DFT results

a hybrid's calculation of manganese's light (HSE06 ΔSCF on r2SCAN+U's structure, scaled to measurement) gives Ca2LaYGa2O8 in P21/m a luminescence energy of divalent manganese of 1.89 eV.

DFT (r2SCAN) predicts that orthorhombic SrSi4O9 in Ima2, No. 46 has a compression modulus of 67 GPa.

hybrid DFT (HSE06) gives monoclinic ordered In0.25Ga0.75N in Cm, No. 8 a calculated energy band gap of 2.21 eV. In experiments on In0.25Ga0.75N (alloy, wurtzite, P63mc), the band gap is 2.71 eV (film, spectroscopic ellipsometry).

DFT (r2SCAN) gives tetragonal K2BaLa2Ti4O13 in I4/mmm, No. 139 an E_form of -3.34 eV/atom.

r2SCAN+rVV10 gives orthorhombic NaPtGa2 in Pnma, No. 62 a calculated energy band gap of 0.00 eV.

r2SCAN+rVV10 predicts that the (01-18) surface of KY3Te4 in R-3m has a WF of 3.10 eV.

DFT (r2SCAN) predicts that monoclinic Y5GaSiS3 in Cm, No. 8 has a V/N of 22.9 Å³ per atom.

DFT (r2SCAN) predicts that Ba3Sc10Ru8 in P4/mmm has an E_form of -0.44 eV/atom.

the study of doping limits (r2SCAN+rVV10, against HSE06's band edges) predicts that rhombohedral YInSe2 in R-3m, No. 166 has a p-type doping limit above the VBM of -0.46 eV and an n-type doping limit (E_CBM − E_F) of 1.07 eV.

DFT (r2SCAN) gives Ga4Sn3Ta3S20 in P1 a V/N of 24.0 Å³ per atom.

DFT (r2SCAN) predicts that monoclinic RbCu2PaS4 in C2/m, No. 12 has an ε_elec from r2SCAN of 6.29.

DFT (r2SCAN) predicts that V2TeO7 in P212121 has an E_form of -2.03 eV/atom.